Computed values

Calculations on Ba2CaTe3 in P-3m1 with vdW-DF-cx yield a formation energy of -1.9 eV per atom. Calculations on ZrMnGe in I4/mmm (+2.25% uniaxial strain along [001]) with DFT-PBEsol yield a density of states within about 0.2 eV of the Fermi level of 0.732 states/eV per atom, a spin polarisation near the Fermi level of 24.07 %, a largest spin moment on one atom of 2.009 μB, a magnetocrystalline anisotropy (positive for an easy axis) of 0.125 meV/atom, a magnetocrystalline anisotropy per volume (positive for an easy axis) of 1.251 MJ/m³ and an orbital moment of the most magnetic element of 0.014 μB. With DFT-r2SCAN, we obtain for CaTiP2O8 in C2/m (+1.2% biaxial strain in the (100) plane) a median energy of the optical transitions of 9.268 eV, an energy relative to the unstrained cell of 1.913 meV/atom and a mean in-plane stress, positive in tension of 2.461 GPa. Calculations on Co2Mg3 in P-3m1 with PBEsol+DMFT yield a calculated band gap of 0.0 eV. With DFT-r2SCAN, we obtain for Pb2Cu2CoO2S2 in I4/mmm (remark: doubtful: it includes the strain energy of another functional's geometry) a formation energy of -0.7 eV per atom. Calculations on BaMoF6 in R-3 with PBEsol+SOC (remark: doubtful: the average over energy may be far from the value at the Fermi level itself, and can even change the other way) yield a density of states within about 0.2 eV of the Fermi level of 0.942 states/eV per atom. With rSCAN, we obtain for La2NAs in P4/nmm (remark: doubtful: the gap is so narrow that the bands may be crossed or inverted) a calculated band gap of 0.1 eV. In experiments on Li (Im-3m), the volume is 21.61 Å³/atom (293 K, diffraction). With DFT-HSE06, we obtain for Li in I4/mmm a volume of 21 Å³ per atom. With DFT-PBEsol, we obtain for C15 ScNi2 (+1% uniaxial strain along [001]) a density of states within about 0.2 eV of the Fermi level of 0.725 states/eV per atom, an energy relative to the unstrained cell of 0.580 meV/atom and a uniaxial stress, positive in tension of 1.406 GPa. Calculations on RhIn3 in P4_2/mnm with DFT-r2SCAN yield a formation energy of -0.4 eV per atom. With DFT-HSE06, we obtain for Cr4AgZnS8 in F-43m a volume of 18 Å³ per atom. With DFT-r2SCAN, we obtain for HfCrNb2C4 in C2/m (on the lattice of TiCrNb2C4) a density of states within about 0.2 eV of the Fermi level of 0.266 states/eV per atom, a spin polarisation near the Fermi level of -6.60 % and a largest spin moment on one atom of 2.215 μB. With r²SCAN+rVV10, we obtain for RbKSrCr2O8 in R3m (+4.5% biaxial strain in the (0001) plane) a calculated band gap of 3.2 eV. With DFT-r2SCAN, we obtain for Mn3STe2 in Imm2 (on the lattice of Zn3STe2) a magnetic moment of 2.5 μB per atom. Calculations on dicalcium cuprate in Immm (at 20 GPa) with DFT-r2SCAN yield a longest distance from Ca to its first shell of neighbours of 2.385 Å and a change in volume of -12.01 %. Calculations on ZrRhPdCu in Pmmm with DFT-PBEsol yield a transverse speed of sound in a polycrystal of 2.925 km/s and an elastic Debye temperature of 396.6 K. With HSE06+D3(BJ), we obtain for ethylene glycol (C2H6O2) an electron effective mass of 1.48 electron masses. With MACE-MPA-0 (machine-learned potential), we obtain for Ru3Si in Fm-3m a formation energy of 0.0 eV per atom. Calculations on VNiBi in P6_3/mmc with DFT (LDA) (remark: not the ground state) yield a magnetic moment of 0.5 μB per atom. With DFT-PBEsol, we obtain for HgInGa4Se8 in P-42m (+0.5% biaxial strain in the (001) plane) a density of states within about 0.4 eV of the Fermi level of 0.286 states/eV per atom. Calculations on Cu4Zn3 in Immm with DFT-PBEsol yield a density of states within about 0.2 eV of the Fermi level of 0.267 states/eV per atom, a shear modulus (Hill average) of 43.61 GPa, a Young's modulus (Hill average) of 118.6 GPa, a Poisson's ratio (Hill average) of 0.360, a longitudinal speed of sound in a polycrystal of 4.757 km/s and a transverse speed of sound in a polycrystal of 2.227 km/s. With GAM, we obtain for Cd2Be4Se3Te3 in P3m1 (+2.4% biaxial strain in the (0001) plane, other dimensions held) an energy relative to the unstrained cell of 7.873 meV/atom and a mean in-plane stress, positive in tension of 2.210 GPa. Measurements on NiAl (CsCl type, Pm-3m) find a formation enthalpy of -28.3 kcal/mol, or -0.614 eV/atom (298 K). With r²SCAN-L, we obtain for nickel monoaluminide in Pmmn (remark: doubtful: it includes the strain energy of another functional's geometry) a formation energy of -0.6 eV per atom. Calculations on HfPdGa in P-62m with DFT-HSE06 (remark: without LO-TO splitting) yield a highest zone-center phonon of 215 cm⁻¹. Calculations on Y4SnAsS2 in P2/m with DFT-HSE06 yield a density of states within about 0.2 eV of the Fermi level of 0.263 states/eV per atom, a shear modulus (Hill average) of 48.91 GPa, a Young's modulus (Hill average) of 120.7 GPa, a Poisson's ratio (Hill average) of 0.234, a longitudinal speed of sound in a polycrystal of 5.172 km/s and a transverse speed of sound in a polycrystal of 3.049 km/s. With MS1, we obtain for Rb4BeAsP in P1 (remark: doubtful: it includes the strain energy of another functional's geometry) a formation energy of -0.4 eV per atom. With PET-OMat-S (machine-learned potential), we obtain for Li8Cu in C2/m a bulk modulus of 16 GPa. Calculations on Pb2Lu2O5 in P4/mmm (on the lattice of Ba2Lu2O5) with DFT (LDA) yield an electron effective mass of 0.26 electron masses. With DFT-HSE06, we obtain for CoPt4Fe3 in I4/mmm (remark: not the ground state; doubtful: the cells may be in different spin or electronic states, so their differences needn't come from the stated change) a formation energy of -0.6 eV per atom. With DFT (LDA), we obtain for C3H5AuClN in P2_1/m a calculated band gap of 3.6 eV. Calculations on LaFeSi in P4/nmm (-1.5% biaxial strain in the (100) plane) with DFT-r2SCAN yield a volume of 20 Å³ per atom. Calculations on Y2Ni8SiGe in Immm (+2% biaxial strain in the (001) plane, other dimensions held) with PET-MAD-S 1.6 (machine-learned potential) yield an energy relative to the unstrained cell of 11.56 meV/atom and a mean in-plane stress, positive in tension of 6.568 GPa.